DFT results

formula; symmetry; theory; remark; result; expt.
wurtzite cuprous chloride; -; DFT (PBEsol); -; "elastic constant C44 10.07 GPa; Poisson's ratio (Hill average) 0.417; longitudinal speed of sound in a polycrystal 4.146 km/s; transverse speed of sound in a polycrystal 1.564 km/s; elastic Debye temperature 199.6 K"; "CuCl (F-43m): Debye temperature = 179 K; CuCl (zincblende, F-43m): Poisson's ratio = 0.396 (Hill average from single-crystal stiffnesses, ultrasonic pulse), longitudinal speed of sound = 3.512 km/s (Hill average from single-crystal stiffnesses, ultrasonic pulse), transverse speed of sound = 1.456 km/s (Hill average from single-crystal stiffnesses, ultrasonic pulse)"
ordered HgS₀.₂Se₀.₈; I4̄m2, no. 119; PET-OMAD-S (machine-learned potential); -; "elastic constant C44 21.10 GPa; Poisson's ratio (Hill average) 0.378; longitudinal speed of sound in a polycrystal 2.946 km/s; transverse speed of sound in a polycrystal 1.303 km/s; elastic Debye temperature 144.0 K"; -
TiW₂CN₂; P6̄m2, no. 187; PET-OMat-S (machine-learned potential); -; "elastic constant C44 204.4 GPa; Poisson's ratio (Hill average) 0.216; longitudinal speed of sound in a polycrystal 7.236 km/s; transverse speed of sound in a polycrystal 4.357 km/s; elastic Debye temperature 660.1 K"; -
ordered Hf₀.₅Ti₀.₅N; P6̄m2, no. 187; SevenNet-0 (machine-learned potential); -; "elastic constant C44 113.2 GPa; Poisson's ratio (Hill average) 0.311; longitudinal speed of sound in a polycrystal 6.673 km/s; transverse speed of sound in a polycrystal 3.491 km/s; elastic Debye temperature 527.4 K"; -
ordered Hg₀.₂Zn₀.₈S₀.₈Se₀.₂; R3m, no. 160; MACE-MPA-0 (machine-learned potential); -; elastic constant C44 22.80 GPa; -
Mg₂AgZn; Fm3̄m, no. 225; DFT (r2SCAN); -; "elastic constant C44 57.17 GPa; Poisson's ratio (Hill average) 0.302"; -
stannic oxide; R32, no. 155; PET-OMat-S (machine-learned potential); -; "elastic constant C44 11.70 GPa; Poisson's ratio (Hill average) 0.339; longitudinal speed of sound in a polycrystal 3.410 km/s; transverse speed of sound in a polycrystal 1.685 km/s; elastic Debye temperature 188.6 K"; "SnO2 (P42/mnm): Poisson's ratio = 0.291 (polycrystal, 293 K); SnO2 (rutile, P42/mnm): longitudinal speed of sound = 7.14 km/s (polycrystal), transverse speed of sound = 3.75 km/s (polycrystal), Debye temperature = 563 K"
ordered Hg₀.₅Cd₀.₅S₀.₇₅Se₀.₂₅; P3m1, no. 156; DFT (PBEsol); -; "elastic constant C44 13.48 GPa; Poisson's ratio (Hill average) 0.376; longitudinal speed of sound in a polycrystal 3.519 km/s; transverse speed of sound in a polycrystal 1.571 km/s; elastic Debye temperature 178.1 K"; -
yttrium orthoaluminate; R3̄c, no. 167; DFT (r2SCAN); doubtful: the cell is unstable against strain in DFT; "elastic constant C44 127.4 GPa; Poisson's ratio (Hill average) 0.249; longitudinal speed of sound in a polycrystal 8.422 km/s; transverse speed of sound in a polycrystal 4.867 km/s; elastic Debye temperature 744.4 K"; "YAlO3 (Pnma): longitudinal speed of sound = 8.13 km/s (at room temperature, from the elastic moduli and density); YAlO3 (perovskite structure, Pnma): transverse speed of sound = 4.57 km/s (polycrystal)"
GeSn₄C; P3m1, no. 156; PET-OMAD-S (machine-learned potential); -; "elastic constant C44 16.94 GPa; Poisson's ratio (Hill average) 0.357; Vickers hardness (empirical estimate) 2.591 GPa; longitudinal speed of sound in a polycrystal 3.579 km/s; transverse speed of sound in a polycrystal 1.687 km/s; elastic Debye temperature 191.6 K"; -
ordered Cd₀.₅Hg₀.₅S; P4̄m2, no. 115; PET-MAD-S 1.6 (machine-learned potential); -; "elastic constant C44 19.72 GPa; Poisson's ratio (Hill average) 0.397; longitudinal speed of sound in a polycrystal 3.484 km/s; transverse speed of sound in a polycrystal 1.441 km/s; elastic Debye temperature 164.3 K"; -
CoNi₂Cu₂; R3m, no. 160; MACE-MPA-0 (machine-learned potential); -; "elastic constant C44 63.45 GPa; Poisson's ratio (Hill average) 0.303; longitudinal speed of sound in a polycrystal 5.506 km/s; transverse speed of sound in a polycrystal 2.928 km/s; elastic Debye temperature 434.1 K"; -